formula & space group & case & functional & remark & result & experimental value \\
\hline
ZrTi2N3 & Immm & - & DFT (PBEsol) & - & density of states N(E) averaged over approximately E$_{F}$ ± 0.2 eV 0.424 states/eV per atom & - \\
NbVO$_{5}$ & No. 8 & (001) in-plane biaxial strain of -3.6%, no out-of-plane cell relaxation & DFT (PBEsol) & - & E$_{strain}$ 46.35 meV atom⁻¹; ⟨σ$_{∥}$⟩ (tension positive) -16.19 GPa & - \\
TiSn$_{3}$S$_{4}$Se$_{4}$ & No. 156 & [0001] axis strained by +2%, remaining dimensions unchanged & PBE+D3(BJ) & - & average nearest-neighbor distance 2.601 Å; smallest first-neighbour distance of tin 2.584 Å; first-shell Sn bond distance (max.) 2.688 Å & - \\
CoZnOSe & No. 156 & constrained to the CoZnOS lattice & PBE+U & - & magnetization M 0.74 μB per atom & - \\
TiPtCuAl$_{3}$ & No. 38 & at p = 6 GPa & DFT (PBEsol) & - & volume 13.8 Å3/atom & - \\
CdZnSnO$_{4}$ & No. 26 & at p = 16 GPa & DFT (PBE) & - & volume 11.2 Å3/atom & - \\
Sc4InN5 & R-3m & -1.5% biaxial strain in the (0001) plane & DFT (PBEsol) & - & computed electronic band gap 0.28 eV & - \\
ordered Sn$_{0.3125}$Ge$_{0.3125}$Si$_{0.375}$ & No. 8 & under biaxial strain of +2.25% in the (001) plane & DFT (PBEsol) & - & volume 25.7 Å3/atom & - \\
Hf$_{3}$MoN$_{2}$ & No. 38 & - & TPSS & - & density of states N(E) averaged over approximately E$_{F}$ ± 0.2 eV 0.457 states/eV per atom & - \\
GeSi$_{2}$ & No. 8 & - & GFN1-xTB (tight binding) & doubtful: the gap is so narrow that the bands may be inverted & electron band mass 0.31 m_0 & - \\
CaCdO$_{2}$ & No. 123 & - & DFT (PBE) & - & computed lowest direct band-gap energy E$_{dir}$ 1.309 eV & Cd0.5Ca0.5O (alloy, Fm-3m): optical gap 2.83 eV \\
Cu$_{3}$Te$_{2}$ & No. 99 & - & PET-OMAD-S (machine-learned potential) & - & ΔE$_{f}$ -0.01 eV/atom & - \\
ordered Sn$_{0.5}$Si$_{0.5}$O$_{2}$ & No. 5 & - & MACE-MPA-0 (machine-learned potential) & - & K$_{0}$ 35 GPa & - \\
wurtzite InAs & P63mc & - & GFN1-xTB (tight binding) & - & Hill-averaged shear modulus G$_{H}$ 14.82 GPa; Hill Young's modulus E$_{H}$ 40.66 GPa; C$_{11}$ 73.82 GPa; C$_{12}$ 44.13 GPa; C$_{13}$ 37.91 GPa; C$_{33}$ 90.70 GPa & InAs (F-43m): shear modulus 28 GPa, Young's modulus 74 GPa \\
BaCeO$_{2}$F$_{2}$ & No. 160 & under biaxial strain of -0.5% in the (10$\bar{1}$0) plane & DFT (PBE) & - & E$_{strain}$ 0.341 meV atom⁻¹; ⟨σ$_{∥}$⟩ (tension positive) -0.466 GPa & - \\
ordered CoSi$_{0.25}$Ge$_{0.75}$ & No. 146 & under biaxial strain of +3% in the (0001) plane & PET-OMat-S (machine-learned potential) & - & volume 12.6 Å3/atom & - \\